| Compound | Symmetry | System | experimental value | Theory | Result |
|---|---|---|---|---|---|
| alpha-Si3N4 | - | - | volume = 10.49 Å³/atom (diffraction) | GFN1-xTB (tight binding) | cell volume per atom 11 Å³ per atom |
| w-BN | P63mc | +0.75% biaxial strain in the (0001) plane | - | mBJ | hole eff. mass (directional harmonic avg.) 0.720 m₀ |
| Ir4SiGe | P-6m2 | - | - | DFT (PBEsol) | unit-cell parameter a 4.190 Å; c-axis lattice parameter 5.468 Å; theoretical density 17.37 g/cc; average nearest-neighbor distance 2.509 Å |
| ordered Ta0.75Nb0.25C | Pmm2, No. 25 | - | - | DFT (PBE) | cell volume per atom 12 Å³ per atom |
| ScTiTaO6 | P42nm, No. 102 | - | - | DFT (PBE) | formation energy per atom -3.1 eV/atom |
| antiperovskite Sc3InB | Pm-3m, No. 221 | - | - | DFT-LDA | density of electronic states g(E) within roughly 0.2 eV on either side of the Fermi level 1.134 states/eV per atom |
| antifluorite Mg2Sn | Fm-3m | - | formation enthalpy = -18.3 kcal/mol (298 K) | r²SCAN+D3(BJ) | formation energy per atom -0.3 eV/atom |
| delafossite CuTaN2 | - | - | - | mBJ | electron effective mass 0.35 m₀ |
| InAl5N5As | P3m1, No. 156 | - | - | TPSS | density of electronic states g(E) within roughly 0.4 eV on either side of the Fermi level 0.117 states/eV per atom |
| CuBiPCl | P3m1, No. 156 | - | - | DFT-LDA | hole eff. mass (directional harmonic avg.) 0.508 m₀ |
| Fe3NiB4 | Pmn21, No. 31 | +2.25% biaxial strain in the (100) plane, other dimensions held | - | DFT (PBEsol) | calculated energy band gap 0.0 eV |
| Al3SbAs2O12 | C2, No. 5 | - | - | SevenNet-l3i5 (machine-learned potential) | cell volume per atom 15 Å³ per atom |
| Tl2SbBi | P4/mmm, No. 123 | - | - | DFT (PBEsol) | calculated energy band gap 0.0 eV |
| CdHg2SeTe2 | P3m1, No. 156 | - | - | PET-OMAD-S+D3(BJ) (machine-learned potential) | lowest ω_opt(Γ) (< 0 if imaginary) 11.13 cm^-1 |
| Ba2ZrSnO6 | P4/mmm, No. 123 | -2.4% biaxial strain in the (110) plane | unstrained BaZr0.5Sn0.5O3 (alloy, Pm-3m): band gap = 4.2 eV (UV-vis diffuse reflectance at room temperature) | HSE06@PBE | calculated direct band gap 5.863 eV |
| Rb2S | P63/mmc, No. 194 | on the lattice of K2S | - | PW91 | calculated direct band gap 2.562 eV |